Calculated properties

Calculations on Cd2OSe in I-42d, No. 122 with PBEsol yield a ΔE_f of -0.75 eV atom⁻¹.

Calculations on TiPdSn in P63/mmc, No. 194 with MACE-MPA-0 (machine-learned potential) yield a ΔE_f of -0.55 eV atom⁻¹.

Calculations on Mg3ZnO4 in Cmmm, No. 65 ((001) plane strained biaxially by +2%) with evGW@r²SCAN yield a theoretical band gap E_g of 6.51 eV.

With rigid-ion Morse (force field), we obtain for SnO2 in Fddd, No. 70 a volume per atom of 13.2 Å3/atom. Measurements on SnO2 (P42/mnm) find a volume of 11.92 Å³/atom (diffraction).

With LDA, we obtain for Ca2MgTe2S in Immm, No. 71 (remark: doubtful: the cell and its end members may not have kept one structure) an alloy formation enthalpy from the Immm parent compounds Ca2MgS3 and Ca2MgTe3 of 45.82 meV/atom.

With vdW-DF3-opt2, we obtain for MgSc2Ti in P4/mmm, No. 123 (remark: without LO-TO splitting) an ω_max(Γ) of 258 1/cm.

Calculations on Hf2Nb2CN3 in Pmm2, No. 25 with rVV10 yield a N(E) within ~0.2 eV of E_F of 0.333 states/eV per atom.

With PET-OMAD-S (machine-learned potential), we obtain for In2AlGaAs2Sb2 in Pm, No. 6 ((001) plane strained biaxially by -3%) a volume per atom of 27.3 Å3/atom.

With PET-OMAD-S (machine-learned potential), we obtain for chalcopyrite AgAlS2 in I-42d a lowest q = 0 optical phonon frequency ν_opt (minus sign if imaginary) of 34.67 1/cm, a mean κ_lat (T = 300 K) of 1.163 W/(m·K), an in-plane (⊥ c) lattice thermal conductivity at room temperature of 1.169 W/(m·K), a lattice thermal conductivity parallel to c (300 K) of 1.151 W/(m·K) and an isotopically pure lattice thermal conductivity κ_pure at room temperature, averaged over x, y and z of 1.167 W/(m·K).

With r²SCAN, we obtain for Cs2Cd2SnTe4 in C2/m, No. 12 a volume per atom of 38.9 Å3/atom.

With MS-PBEl, we obtain for Hf4Al2CF in P-3m1, No. 164 a N(E) within ~0.2 eV of E_F of 0.477 states/eV per atom.

With PET-OMAD-S (machine-learned potential), we obtain for BeZn3S2Se2 in R3m, No. 160 a lowest q = 0 optical phonon frequency ν_opt (minus sign if imaginary) of 49.23 1/cm.

Calculations on In3NAs2 in P3m1, No. 156 ((10-10) plane strained biaxially by -1%) with LDA yield a volume per atom of 22.9 Å3/atom.

Calculations on SrLaKSSe2 in Cmcm, No. 63 with HSE06 yield a lowest q = 0 optical phonon frequency ν_opt (minus sign if imaginary) of 36.02 1/cm.

With r²SCAN, we obtain for Sr2Mg3AsP7 in Cm, No. 8 a static dielectric constant κ of 22.7.

Calculations on Cu4Si2S4TeSe in Cm, No. 8 with r²SCAN yield a ΔE_f of -0.45 eV atom⁻¹.